Simulation summary

compound; space group; case; method; remark; ionisation energy [eV]; experiment
(010)-oriented Al2Se3 surface; Cc; 10.0-Å-thick slab; DFT (r2SCAN); -; 6.20; -
(100)-oriented ordered MgS0.6Te0.4 surface; I-4m2; 4.3-Å-thick slab; hybrid DFT (HSE06); -; 5.42; -
2H-S2Sn; P-3m1; two-dimensional crystal, 4L; DFT (LDA); -; 6.79; S2Sn (P-3m1): ionisation energy 6.44 eV (single crystal, 300 K, slight surface contamination, possible band bending, XPS)
Se8Sn3Zr; P-3m1; two-dimensional crystal, layer count 1; revTPSS; -; 6.12; -
(11-20)-oriented AlGaO3 surface; R-3; 7.4-Å-thick slab; PBE+D3(BJ); -; 7.14; -
(110)-oriented C surface; Fd-3m; 3.8 Å thick hydrogen-passivated film; DFT (r2SCAN); -; 3.93; -
rhombohedral MoS2; -; two-dimensional crystal, layer count 1; DFT (LDA); -; 6.03; MoS2 (2H monolayer, P63/mmc): ionisation energy 6.02 eV (monolayer, UPS)
InSb3Te6; Pm; two-dimensional crystal, layer count 1; DFT (LDA); doubtful; 4.94; -
(010)-oriented orthorhombic CaCl2 surface; Pnnm; 16.0-Å-thick slab; DFT-PBEsol; -; 7.82; -
ordered In0.5Ga0.5Se; Pmn21; two-dimensional crystal, layer count 1; PBE+D3(BJ); -; 5.93; -
AlAs3GaIn; -; slab model of the (010) surface, approximately 10 Å in thickness, {100}-oriented with respect to the parent tetragonal axes; HSE06@PBE; -; 5.32; -
W2MoS6; Cm; sheet, 1 layer; PBE+D3(BJ); -; 5.73; -
ordered Cd0.5Hg0.5S; -; slab model of the (11-20) surface, ~8 Å thick; DFT-PBEsol; -; 5.92; -
(11-20)-oriented Al2CO surface; P-6m2; 8.6-Å-thick slab; optB88-vdW; -; 5.34; -
Sn3SeTe2; P-3m1; (10-10) surface, 11.3 Å film; hybrid DFT (HSE06); doubtful: the step to a band edge, which was taken from another method's bands, may not hold here; 4.53; -
W2MoS5Se; Cm; sheet, 1 layer; PBE+D3(BJ); doubtful; 5.78; -
(10-10)-oriented wurtzite GaP surface; -; 6.7-Å-thick slab; DFT-PBE; -; 5.33; GaP (F-43m): ionisation energy 6 eV (approximate)
(110)-oriented thortveitite-type As2Mg2O7 surface; -; 10.2-Å-thick slab; HSE06@PBE; -; 9.07; -
(100)-oriented AgIO4 surface; I-42m; 10.4-Å-thick slab; DFT (r2SCAN); -; 6.93; -
(11-20)-oriented Cd2HgS2Se surface; P3m1; 4.2-Å-thick slab; PBE+D3(BJ); -; 5.66; -
BaHgO2; R-3m; (11-20) surface, 4.2 Å film; DFT-PBE; -; 4.61; -
(11-20)-oriented CdHgSSe surface; P3m1; 4.3-Å-thick slab; DFT-PBEsol; -; 5.83; -
InGaTe2; -; sheet; DFT-PBEsol; doubtful; 5.28; -
ordered MoS1.5Se0.5; Pm; two-dimensional crystal, 2L; rVV10; doubtful; 5.88; -